formula & space group & case & experiment & functional & remark & result \\
\hline
WMoS2Te2 & P-6m2 & applied [11-20]–[0001] shear of +0.75% & - & PBE+D3(BJ) & - & total energy per atom referenced to zero strain 0.092 meV atom⁻¹; shear stress component 0.193 GPa \\
PbGe7 & P3m1 & under 2 GPa & - & GGA-PBEsol & - & cell volume per atom 24.0 A^3/atom \\
FeCo2Pt & Pmm2 & - & - & LDA (VWN) & - & DOS near E_F (about ±0.2 eV) 0.978 states/eV per atom; ⟨v_F⟩ 2.524 10⁵ m/s; near-E_F spin polarization -45.32 %; highest spin moment of any atom 2.666 μB \\
MnPdGe & P-62m & - & a = 6.645 Å & GGA-PBE & - & density ρ 8.624 g/cm3; mean distance to the closest neighbouring atom 2.576 Å; cell length a 7.012 Å; c-axis length 3.174 Å; average nearest-neighbor distance at the 11-coordinate Mn site 2.788 Å \\
TaNbN & Cm & +0.8% axial strain in the [100] direction & - & GGA-PBE & - & DOS near E_F (about ±0.2 eV) 0.376 states/eV per atom; total energy per atom referenced to zero strain 0.825 meV atom⁻¹; applied uniaxial stress (σ > 0 for tension) 2.610 GPa \\
Ga3PAs2 & P3m1 & (0001) biaxial strain, ε = -0.75% & - & GGA-PBE & without LO-TO splitting & highest-frequency Γ mode without LO–TO splitting 344 1/cm \\
Sc2GaAlO6 & Cm & at the lattice parameters of In2GaAlO6 & - & vdW-DF-cx & - & electron effective mass 0.43 m0 \\
GeSiO4 & Cmmm & - & - & DFT-LDA & - & calculated minimum direct energy gap 3.009 eV \\
β-InSe & P63/mmc & - & - & revPBE+D3(BJ) & - & cell volume per atom 29.0 A^3/atom \\
LiAgF2 & R-3m & - & - & GGA-PBEsol & - & density ρ 5.413 g/cm3; mean distance to the closest neighbouring atom 2.017 Å; cell length a 2.952 Å; c-axis length 18.63 Å; closest interatomic contact involving silver 2.046 Å \\
Y2Al2GeSi & Amm2 & - & - & optB88-vdW & - & DOS near E_F (about ±0.2 eV) 0.275 states/eV per atom \\
MgCd2SnO4 & Amm2 & - & - & PBE+D3(BJ) & - & calculated band gap 0.63 eV \\
KLaSn2O6 & P4/mmm & space group Cm before optimization & - & PBEsol+D3 & - & energy per atom referenced to the P4/mmm structure 0.00 meV atom⁻¹ \\
In2SeS & P63mc & under 1 GPa & - & PBE+D3(BJ) & - & cell length a 3.925 Å; c-axis length 16.21 Å; density ρ 5.232 g/cm3; mean distance to the closest neighbouring atom 2.586 Å; minimum first-shell distance around S 2.542 Å; maximum first-shell bond length around sulfur 2.542 Å \\
CuGaAsF & I212121 & - & - & GGA-PBE & - & orientationally averaged effective hole mass (harmonic average) 0.467 m0 \\
KAg2AuO2 & Imm2 & - & - & MACE-MPA-0 (machine-learned potential) & doubtful: it relaxed to a cell whose proportions differ from the given one's by over 8% & ΔE_f -0.30 eV/atom \\